Compound & Symmetry & Case & Functional & Mean atomic volume [Å3/atom] & measured \\
\hline
ordered Mg$_{0.5}$Zn$_{0.5}$O & P3m1, #156 & -2.25% (0001) biaxial strain & rigid-ion Morse (force field) & 11.7 & - \\
LaRhGe3 & I4mm & +1.5% biaxial strain in the (110) plane & DFT-PBEsol & 19.8 & - \\
LiGeTaO$_{5}$ & C2/c, #15 & uniaxial [010] strain of +1.2% & PET-OMat-S (machine-learned potential) & 13.0 & unstrained LiGeTaO5 (C2/c): volume = 12.59 Å³/atom (diffraction) \\
SrPbTi$_{2}$O$_{6}$ & P4/mmm, #123 & -3% (001) biaxial strain & DFT-r2SCAN & 11.7 & - \\
ordered W$_{0.375}$Mo$_{0.625}$N & P$\bar{3}$m1, #164 & external pressure of 6 GPa & DFT-r2SCAN & 9.9 & - \\
Pb$_{7}$Si & P3m1, #156 & - & DFT-PBEsol & 38.0 & - \\
TaAsBr & R3m, #160 & external pressure of 1 GPa & rev-vdW-DF2 & 20.9 & - \\
AgCrHfS$_{4}$ & P2/m, #10 & - & DFT-PBEsol & 19.3 & - \\
KY$_{3}$S$_{3}$TeSe & P$\bar{6}$, #174 & - & PET-OMAD-S (machine-learned potential) & 39.3 & - \\
Ge$_{2}$PbC$_{3}$ & P3m1, #156 & - & r2SCAN+D3(BJ) & 14.4 & - \\
Ir2Ni2GeSi3 & Pm & - & PET-OMat-S (machine-learned potential) & 13.9 & - \\
Zr$_{2}$NbN$_{3}$ & I4/mmm, #139 & uniaxial [001] strain of +1.5% & SevenNet-0 (machine-learned potential) & 12.1 & - \\